compound & space group & case & method & remark & result & experiment \\
\hline
Y$_{2}$Ni$_{2}$O$_{5}$ & Pbam, #55 & - & PBE+U & - & maximum atom-resolved spin moment 1.740 μB & - \\
Re$_{3}$VS$_{5}$Se$_{3}$ & P3m1, #156 & - & DFT (PBE) & - & calculated VBM–CBM gap 0.00 eV & - \\
Pb$_{3}$CdSn$_{2}$Te$_{6}$ & Cmmm, #65 & - & r2SCAN meta-GGA & - & ρ$_{calc}$ 7.294 g/cm^3; mean NN distance 3.131 Å; a-axis length 6.433 Å; lattice parameter b 19.13 Å; c lattice constant 6.426 Å; ⟨d⟩ from the Te site to its 6 NNs 3.207 Å & - \\
MgZn5Te6 & Pmm2 & - & HSE06@PBE & - & calculated VBM–CBM gap 2.28 eV & - \\
TiNbN2 & C2/m & -1.5% uniaxial strain along [010] & DFT (PBEsol) & - & atomic volume 9.8 Å³/atom & - \\
ordered Sc$_{0.75}$Ga$_{0.25}$N & Pm$\bar{3}$m, #221 & using the Sc$_{3}$InN$_{4}$ cell parameters & DFT (PBE) & - & G$_{VRH}$ 114.3 GPa; E$_{Hill}$ 272.0 GPa; elastic modulus C$_{11}$ 251.6 GPa; elastic modulus C$_{12}$ 93.76 GPa; elastic modulus C$_{44}$ 146.4 GPa; Hill-averaged Poisson ratio 0.190 & - \\
CoCu2 & Fm-3m & - & TPSS & - & calculated VBM–CBM gap 0.00 eV & - \\
InGaAlSb3 & Imm2 & - & DFT (PBEsol) & - & atomic volume 30.8 Å³/atom & - \\
Sr$_{2}$OCl$_{2}$ & Cmmm, #65 & under 6 GPa pressure & revPBE & - & atomic volume 22.2 Å³/atom & - \\
ordered Sc$_{0.5}$Al$_{0.5}$N & R$\bar{3}$m, #166 & - & AM05 & - & elastic modulus C$_{33}$ 503.7 GPa; elastic modulus C$_{44}$ 151.8 GPa; Hill-averaged Poisson ratio 0.206; longitudinal wave velocity of the polycrystalline aggregate 10.29 km/s; polycrystalline shear wave velocity 6.260 km/s; Debye temperature from elastic constants 962.6 K & - \\
spinel ZnFe2O4 & Fd-3m & spins alternating (001) planes & DFT (PBEsol) & doubtful & DOS within ~0.4 eV of E$_{F}$ 0.782 states/eV per atom; maximum atom-resolved spin moment 1.076 μB; relative energy vs. the run started from ferromagnetic order -312.6 meV per Fe atom & ZnFe2O4 (Fd-3m): ordered moment = 4 μB (for Fe, 4.2 K) \\
Pb$_{2}$ScVO$_{6}$ & Amm2, #38 & - & HSEsol & - & calculated minimum vertical band gap 3.236 eV & - \\
ordered AlP$_{0.5}$As$_{0.5}$ & R3m, #160 & biaxial ε$_{∥}$ = -1.2%, (0001) plane & GW (G₀W₀@PBE) & - & calculated minimum vertical band gap 2.934 eV & - \\
TiWZn$_{6}$ & P4/mmm, #123 & biaxial ε$_{∥}$ = +3%, (001) plane & DFT-LDA & - & DOS within ~0.2 eV of E$_{F}$ 0.383 states/eV per atom; strain energy E$_{s}$ 15.66 meV per atom; mean in-plane stress σ$_{∥}$ (positive = tensile) 6.168 GPa & - \\
orthorhombic sodium fluoroborate & - & - & DFT (PBE) & - & atomic volume 12.6 Å³/atom & volume = 12.11 Å³/atom (diffraction) \\
Sr$_{2}$Mn$_{2}$O$_{5}$ & Pbam, #55 & - & DFT (PBEsol) & not the ground state & enthalpy of formation -2.35 eV/atom & - \\